crystal; symmetry; case; method; remark; result; measured
RuLaSi₂; Cmcm; -; PBEsol; -; bulk modulus 123 GPa; -
Ir₂Nb; Fd3̄m; -; HSE12; -; density of states within about 0.2 eV of the Fermi level 1.038 states/eV per atom; -
AgZnBi; C2/m; -; PBEsol; without LO-TO splitting; top optical phonon 164 cm⁻¹; -
perovskite TaKO₃; -; -; LMBJ; -; mean electron mass 0.54 electron masses; electron mass 0.8 m_e (perovskite, density-of-states, Seebeck coefficient)
ε-InSe; -; -; GW (G₀W₀@HSE06); -; calculated smallest direct gap 1.570 eV; band gap 1.31 eV (4 K, near-band-edge photoluminescence peak)
wurtzite GaP; -; -; GLLB-SC; -; calculated smallest direct gap 2.220 eV; GaP (P63mc): band gap 2.19 eV (nanostructure, film, 10 K, photoluminescence excitation)
AlGaCuAu; F4̄3m; -; LDA; -; volume 14 Å³ per atom; -
Lu₄SiSe₃; I4/mmm; fixed Y₄SiSe₃ cell; HSE06; -; density of states within about 0.2 eV of the Fermi level 0.277 states/eV per atom; -
Ge; P4₃2₁2; +1% isotropic strain within the (001) plane; r2SCAN+rVV10; -; "hole mass (harmonic mean over directions) 0.457 m_e; energy relative to the unstrained cell 2.217 meV/atom; mean in-plane stress, positive in tension 1.692 GPa"; unstrained Ge (Fd-3m): hole mass 0.36 m_e (300 K, density-of-states)
BaZrTi2O7; C2; -; revTPSS; doubtful; hole mass (harmonic mean over directions) 2.986 m_e; -
NpI₃; -; nanosheet; PBEsol+U; -; ionization potential 5.9 eV; -
Pb₄CdS₅; I4/mmm; uniaxially strained by +2% along [100], zero transverse strain; HSE06; -; calculated band gap 1.3 eV; -
AlW₆Mo; R3̄m; -; EAM (force field); without LO-TO splitting; top optical phonon 298 cm⁻¹; -
Ca3Ag2Sn2Sb4; P-3m1; -; TM; doubtful: it includes the strain energy of another functional's geometry; energy of formation -0.5 eV per atom; -
GaHg₂AgTe₄; I4̄2m; -; PET-OMat-S (machine-learned potential); -; energy of formation -0.2 eV per atom; -
C₁₂H₁₁Cl₃CoN₆; P1̄; -; LDA; -; net moment 0.1 μB per atom; -
ZrTe₂; P3̄m1; -; optB88-vdW; -; "density of states within about 0.2 eV of the Fermi level 0.289 states/eV per atom; mean Fermi velocity 3.975 10⁵ m/s"; -
ZnLi₂SiTe₄; P1; -; PBEsol; -; hole mass (harmonic mean over directions) 0.482 m_e; -
Cs₂SiAsP; Ima2; -; PBEsol+D3; -; mean electron mass 0.49 electron masses; -
Nb₂PtTe₆; C2/m; under an applied pressure of 2 GPa; rev-vdW-DF2; -; density of states within about 0.2 eV of the Fermi level 0.261 states/eV per atom; -
NiAlCl6; C2/m; +1.5% biaxial strain in the (100) plane; r2SCAN+rVV10; -; "longest distance from Ni to its first shell of neighbours 2.362 Å; strain normal to the (100) plane -0.647 %"; -
Pt₂TaS₄Te₂; C2/m; -; vdW-DF-cx; -; density of states within about 0.2 eV of the Fermi level 0.616 states/eV per atom; -
CuKS; Cmcm; -; TASK; -; calculated band gap 1.9 eV; -
TiMgO₃; R32; ordered, space group R32, 12% unlike pairs; rigid-ion Morse (force field); -; "highest zone-centre vibration of the computed cell 808.8 cm⁻¹; energy relative to the R-3 order with 25% unlike pairs 169.5 meV/atom"; -